Simulation summary

We ran HSE06 on YbNi2Sn (space group #221) and found that its volume is 17.5 Å³ per atom. In experiments on YbNi2Sn (Fm-3m), the volume is 16.04 Å³/atom (diffraction).

When a (110)-oriented surface of TiMnPtAl (space group #216) (4.2 Å film) is calculated with PBEsol+DMFT, the largest lasting moment of a d shell in the paramagnet is 3.011 μB and the largest instantaneous moment of a d shell is 3.295 μB.

When a (010)-oriented surface of orthorhombic KCNS (6.6 Å film) is calculated with PBEsol, the electron affinity is 1.83 eV.

When SCOC (space group #139) is calculated with r2SCAN+SOC, the density of states within about 0.4 eV of the Fermi level is 0.126 states/eV per atom.